Calculated properties

| Compound | Space group | Functional | E$_{f}$ [eV atom⁻¹] | lab value |
|---|---|---|---|---|
| alpha-lead fluoride | Pnma, orthorhombic | HSE06+D3 | -2.38 | formation enthalpy -664 kJ/mol, or -2.294 eV/atom (orthorhombic) |
| monoclinic LuIn$_{31}$Se$_{32}$S$_{16}$ | Cm, monoclinic | HSEsol | -0.64 | - |
| YFeH4 | Cmcm | r2SCAN+rVV10 | -0.47 | - |
| orthorhombic Sr$_{2}$Sc$_{2}$O$_{5}$ | Cmce, orthorhombic | hybrid DFT (HSE06) | -3.11 | - |
| MoAl31Sb8As24 | Cm | HSEsol | -0.44 | - |
| rhombohedral titanium diselenide | R$\bar{3}$m, rhombohedral | r2SCAN+rVV10 | -1.27 | - |
| tetragonal Cu$_{6}$TaO$_{8}$ | I422, tetragonal | DFT (r2SCAN) | -1.16 | - |
| triclinic LiC$_{5}$H$_{3}$O$_{4}$N$_{2}$·H$_{2}$O | P1, triclinic | hybrid DFT (HSE06) | -0.83 | - |
| orthorhombic IrGe | Pnma, orthorhombic | DFT-PBEsol | -0.33 | formation enthalpy -66.21 kJ/mol, or -0.3431 eV/atom (direct synthesis calorimetry) |
| orthorhombic Pt$_{2}$CrTaO$_{8}$ | Immm, orthorhombic | r2SCAN+U | -1.78 | - |
| Nb3Mo2O12 | Pbcn | DFT (r2SCAN) | -2.44 | - |
| orthorhombic AlAsTe | Pnma, orthorhombic | vdW-DF3-opt2 | -0.29 | - |
| orthorhombic PbIn$_{2}$S$_{4}$ | Pnma, orthorhombic | DFT (r2SCAN) | -0.75 | - |
| Rh2B | Pnma | DFT (r2SCAN) | -0.23 | - |
| K2CoO4 | Pnma | DFT (r2SCAN) | -1.20 | - |
| NdSI | R-3m | r2SCAN+rVV10 | -2.09 | - |
| defect chalcopyrite zinc gallium selenide | - | hybrid DFT (HSE06) | -0.78 | - |
| Ti6SiC4 | P63/mmc | DFT (r2SCAN) | -0.89 | - |
| calcite lutetium borate | - | r2SCAN+rVV10 | -3.37 | - |
| ferroelectric LiNbO3 | R3c | r2SCAN+rVV10 | -2.85 | formation enthalpy -1365.2 kJ/mol (hexagonal, 298 K) |
| F48Pd8Pt7Ru | R-3 | r2SCAN0 | -1.72 | - |
| orthorhombic ScHf$_{2}$Sn | Cmcm, orthorhombic | DFT (r2SCAN) | -0.44 | - |
| rhombohedral GaSiS | R$\bar{3}$m, rhombohedral | hybrid DFT (HSE06) | -0.48 | - |
| ScZr2N3 | P63mc | DFT (r2SCAN) | -2.05 | - |
| rhombohedral ordered Hf$_{0.5}$Ti$_{0.5}$C | R$\bar{3}$m, rhombohedral | r2SCAN+rVV10 | -1.02 | - |
| monoclinic UPtSi | C2/m, monoclinic | DFT (r2SCAN) | -0.86 | - |
| tetragonal UIr$_{2}$Ge$_{2}$ | P4/nmm, tetragonal | DFT (r2SCAN) | -0.65 | - |
| In2Se5 | Cc | r2SCAN+rVV10 | -0.46 | - |
| tetragonal Y$_{4}$TaN$_{5}$ | I4, tetragonal | DFT (r2SCAN) | -1.78 | - |
| Sr4CoIr3O12 | P-1 | DFT (r2SCAN) | -1.88 | - |
| CsCl-type PdIn | - | DFT (r2SCAN) | -0.57 | formation enthalpy -122.8 kJ/mol, or -0.6364 eV/atom (powder, 320 K, liquid-tin solution calorimetry) |
| trigonal Ti$_{4}$MoCo | P3m1, trigonal | DFT (r2SCAN) | -0.10 | - |